First-principles data

According to DFT-HSE06, B1 Hf1 Pt3 [Pm-3m, no. 221] has a calculated band gap of 0.0 eV.
In experiments on unstrained PbO (P4/nmm), the smallest direct gap is 2.84 eV (300 K, optical absorption). According to LDA (VWN), β-lead(II) oxide [Pbcm, no. 57] ((100) biaxial strain, ε∥ = +1%, ε⊥ = 0) has a calculated min. direct gap of 2.296 eV.
At the HSE03 level, Ba1 Mg1 Sr4 [P4/mmm, no. 123] shows a calculated band gap of 0.0 eV.
At the DFT-PBEsol level, Be2 Cd2 S3 Se1 [Amm2, no. 38] (under an applied pressure of 10 GPa) shows an ε(0) of 9.
According to DFT-HSE06, Ca1 Cd1 K2 Sb2 [P-4m2, no. 115] has a calculated min. direct gap of 1.290 eV.
At the PET-OMat-S (machine-learned potential) level, C1 N3 Nb1 V3 [P3m1, no. 156] shows a volume per atom of 9 A^3/atom.
According to DFT-r2SCAN, AuCu2In [I-4m2] has a density of states N(E) averaged over approximately EF ± 0.2 eV of 0.297 states/eV per atom, a mean carrier speed at the Fermi energy of 10.76 10⁵ m/s, a ħω_p (directional average) of 8.189 eV, an ωp (basal plane) of 8.279 eV, a free-carrier plasma energy in the c direction of 8.007 eV and a ρ × λ (directional average) of 8.841 10⁻¹⁶ Ω m².
According to DFT-PBEsol, Ga1 Ir2 Sn1 Sr2 [P4mm, no. 99] has an enthalpy of formation of -0.5 eV per atom.
According to LAK, Cu1 Ti3 [Fm-3m, no. 225] (remark: doubtful: the cells may be in different spin or electronic states, so their differences needn't come from the stated change) has an enthalpy of formation of 0.0 eV per atom.
According to rVV10, SnPtS3Te [P3m1] has an enthalpy of formation of -0.4 eV per atom.
At the DFT-PBEsol level, C1 Hf2 V1 [P6_3/mmc, no. 194] shows a single-crystal elastic constant C13 of 87.53 GPa, a single-crystal elastic constant C33 of 218.3 GPa, a single-crystal elastic constant C44 of 39.92 GPa, a maximum local spin moment of 0.953 Bohr magnetons, a polycrystalline Poisson's ratio ν (Hill average) of 0.339 and an aggregate compressional wave velocity VP of 4.364 km s⁻¹.
At the r2SCAN+SOC level, Cd1 N6 [C2, no. 5] ([100] axis strained uniaxially by -2.4%) shows a calculated min. direct gap of 2.747 eV.
According to PET-OMat-S (machine-learned potential), As4 Ca1 Sr7 [C2/m, no. 12] has an enthalpy of formation of -0.9 eV per atom.
According to DFT-r2SCAN, L12 Pt3Ti [Pm-3m] has a mean carrier speed at the Fermi energy of 2.656 10⁵ m/s.
At the PET-OMat-S (machine-learned potential) level, Al1 Ga1 Sr1 Te4 [P4/nbm, no. 125] shows a Voigt–Reuss–Hill shear modulus of 12.98 GPa, an E_VRH of 32.47 GPa, a single-crystal elastic constant C11 of 32.55 GPa, a single-crystal elastic constant C12 of 16.88 GPa, a single-crystal elastic constant C13 of 11.01 GPa and a single-crystal elastic constant C33 of 54.77 GPa.
At the DFT-PBEsol level, Br6 Ge1 Rb1 Sb1 [P312, no. 149] (ε = +2% along [0001], all other strain components zero) (remark: without LO-TO splitting) shows a highest Γ-point phonon frequency of 190 1/cm.
At the DFT-PBEsol level, C3 Pb7 [Imm2, no. 44] (remark: without LO-TO splitting) shows a highest Γ-point phonon frequency of 509 1/cm.
According to SevenNet-0 (machine-learned potential), Pt1 Sn1 Ta6 [Pm-3, no. 200] has an enthalpy of formation of -0.2 eV per atom.
According to DFT-PBEsol, Ca4 O12 Pb1 Zr3 [Im-3m, no. 229] has a bulk modulus B0 of 158 GPa.
According to DFT (LDA), Ge4 Ir1 Mn2 Ru1 Y2 [C222, no. 21] has a density of states N(E) averaged over approximately EF ± 0.4 eV of 0.634 states/eV per atom, a DOS spin polarization near EF of -23.57 % and a maximum local spin moment of 2.643 Bohr magnetons.
At the r2SCAN+D3(BJ) level, Al3 As1 Ga1 N3 [Pm, no. 6] shows a volume per atom of 13 A^3/atom.
According to rVV10, GeH4 [C2/c] (at 8 GPa) has a volume per atom of 8 A^3/atom.
According to r2SCAN+rVV10, Ge5Sn3 [R3m] has a volume per atom of 27 A^3/atom.
At the DFT-PBEsol level, Co1 In1 Ni1 Sc1 [F-43m, no. 216] shows an enthalpy of formation of -0.4 eV per atom.
At the PET-OMAD-S (machine-learned potential) level, C2 Hf2 N1 Zr1 [I4mm, no. 107] shows a bulk modulus B0 of 234 GPa.
According to PBEsol+DMFT, Cd2 Co1 Sn1 [P6_3/mmc, no. 194] has a max. long-lived d moment (PM state) of 0.158 Bohr magnetons, an instantaneous d-shell moment (maximum over sites) of 1.338 Bohr magnetons and a quasi-particle mass in units of the bare band mass of 1.355.
At the MACE-MPA-0 (machine-learned potential) level, MgO2 [Pa-3] (-3% uniaxial strain along [001]) (remark: without LO-TO splitting) shows a highest Γ-point phonon frequency of 769 1/cm.
According to DFT-HSE06, Pd1 Pt1 Ta2 [Cmmm, no. 65] (biaxial ε∥ = +1%, (001) plane) has a lowest Γ-point phonon frequency excluding acoustic modes (imaginary reported as negative) of 54.36 1/cm.
At the rVV10 level, 3R-tantalum disulfide (ε = -3% along [0001], all other strain components zero) shows a lowest Γ-point phonon frequency excluding acoustic modes (imaginary reported as negative) of 219.2 1/cm.
According to DFT (LDA), Hg3 Te5 Zn2 [I-4m2, no. 119] has a Voigt–Reuss–Hill shear modulus of 18.02 GPa, an E_VRH of 48.20 GPa, a single-crystal elastic constant C11 of 77.83 GPa, a single-crystal elastic constant C12 of 28.30 GPa, a single-crystal elastic constant C13 of 41.94 GPa and a single-crystal elastic constant C33 of 63.82 GPa.
At the PET-MAD-S 1.6 (machine-learned potential) level, Al2 Hf1 Zn3 [P4/mmm, no. 123] shows an enthalpy of formation of -0.1 eV per atom.
At the r2SCAN+rVV10 level, Cd1 Ge1 O4 Zn1 [Pmc2_1, no. 26] shows an electron band mass of 0.18 m₀.